{"compound": "NaP4N7", "space_group": "C2/c, No. 15", "system": "tin on the phosphorus site (Sn_P) (site 1 of 2), 1 in 16", "method": "HSE", "calculated widest gap near the Fermi level [eV]": 3.279, "calculated gap between filled and empty levels [eV]": 2.110, "net spin moment of the cell [μB]": 1, "largest spin moment on one atom [μB]": 0.484}
{"compound": "kesterite Cu2ZnGeS4", "system": "bismuth on the germanium site (Bi_Ge), 1 in 4", "method": "MS2", "calculated widest gap near the Fermi level [eV]": 0.661, "calculated gap between filled and empty levels [eV]": 0.000, "experimental value": "undoped Cu2ZnGeS4 (I-4): band gap 2.25 eV (single crystal, spectroscopic ellipsometry at room temperature)"}
{"compound": "CsKNaP", "space_group": "P-3m1, No. 164", "method": "HSE", "energy of formation [eV/atom]": -0.28}
{"compound": "Hf6Zr2N", "space_group": "Fm-3m", "system": "(111) surface, 10.3 Å film", "method": "GGA-PBEsol", "surface energy [J/m2]": 1.90}
{"compound": "Pd2In3", "space_group": "P-3m1, No. 164", "system": "cadmium on the indium site (Cd_In) (6-fold site), 1 in 18", "method": "r²SCAN", "substitution energy [eV]": 0.21}
{"compound": "(110) Ni3CuAl2 surface", "space_group": "P4/mmm, No. 123", "system": "6.1 Å film", "method": "r²SCAN", "mean distance to the nearest neighbour [Å]": 2.396, "distance between the film's outermost nuclei [Å]": 4.285, "shortest distance between two atoms [Å]": 2.338}
{"compound": "Sc3Zn4Si2", "space_group": "P-62m", "system": "(10-10) surface, 22.2 Å film", "method": "r²SCAN", "mean distance to the nearest neighbour [Å]": 2.600, "distance between the film's outermost nuclei [Å]": 21.36, "shortest distance between two atoms [Å]": 2.494}
{"compound": "(100) SrLa7 surface", "space_group": "Immm, No. 71", "system": "9.2 Å film", "method": "r²SCAN", "mean distance to the nearest neighbour [Å]": 3.573, "distance between the film's outermost nuclei [Å]": 8.292, "shortest distance between two atoms [Å]": 3.411}
{"compound": "Ti2ZrMoSe8", "space_group": "C2/m", "system": "sheet, 2 layers", "method": "HSE", "net moment [μB/atom]": 0.18}
{"compound": "PtCoCu2", "space_group": "I-4m2, No. 119", "method": "GGA-PBEsol", "density [g/cm³]": 13.01, "mean distance to the nearest neighbour [Å]": 2.575, "mean distance from Cu to its 12 nearest neighbours [Å]": 2.581, "mean distance from Co to its 12 nearest neighbours [Å]": 2.581}
{"compound": "ordered Mg0.25Zn0.75O", "space_group": "C2/m, No. 12", "method": "r²SCAN", "calculated widest gap near the Fermi level [eV]": 1.885, "calculated gap between filled and empty levels [eV]": 1.885, "experimental value": "Mg0.25Zn0.75O (alloy, P63mc): band gap 3.83 eV (film, optical absorption)"}
{"compound": "PtCu6", "space_group": "I4/mmm", "system": "neutral C interstitial, 35-atom cell", "method": "r²SCAN", "largest shift of a host atom [Å]": 0.198}
{"compound": "(100) NiSnSb surface", "space_group": "Pmn21, No. 31", "system": "10.3 Å film", "method": "GGA-PBEsol", "calculated band gap [eV]": 0.00}
{"compound": "Fe6Co3Pt4Ni3", "space_group": "Cmmm", "system": "Cr substituting for Fe (next to 2 Co, 4 Fe, 2 Ni and 4 Pt), 1 in 12", "method": "r²SCAN", "substitution energy [eV]": 0.72}
{"compound": "(100) BaZnO2 surface", "space_group": "Pna21, No. 33", "system": "15.8 Å film", "method": "r²SCAN", "electron affinity [eV]": 0.53}
{"compound": "BaGa2Se4", "space_group": "Cccm, No. 66", "method": "r²SCAN", "bulk modulus [GPa]": 29}
{"compound": "(11-20) MgHfAs2 surface", "space_group": "R-3m, No. 166", "system": "5.7 Å film", "method": "r²SCAN", "density of states within about 0.2 eV of the Fermi level [states/eV per atom]": 0.417}
{"compound": "Li2HfBr6", "space_group": "P-31m", "method": "rev-vdW-DF2", "lattice constant a [Å]": 6.641, "lattice constant c [Å]": 6.244}
{"compound": "(311) Mn3Pt surface", "space_group": "Pm-3m, No. 221", "system": "5.4 Å film", "method": "r²SCAN", "remark": "doubtful", "work function [eV]": 3.90}
{"compound": "KNaCd2Sb2", "space_group": "P-3m1", "system": "Sr substituting for K, 1 in 4", "method": "HSE", "substitution energy [eV]": -0.43}
{"compound": "(11-20) La3GeS2 surface", "space_group": "P-3m1, No. 164", "system": "10.6 Å film", "method": "r²SCAN", "work function [eV]": 2.79}
{"compound": "(100) SrPtGa3 surface", "space_group": "Cmcm, No. 63", "system": "12.6 Å film", "method": "HSE", "work function [eV]": 3.85}
{"compound": "Zr3Ni4Si2", "space_group": "P-62m, No. 189", "method": "r²SCAN", "volume [Å³/atom]": 14.7}
{"compound": "ordered Mg0.2Hg0.4Zn0.4Te", "space_group": "R3m, No. 160", "system": "gallium on the mercury site (Ga_Hg) (site 1 of 2), 1 in 8", "method": "HSE", "remark": "doubtful: it includes the strain energy of another functional's geometry", "substitution energy [eV]": 0.60}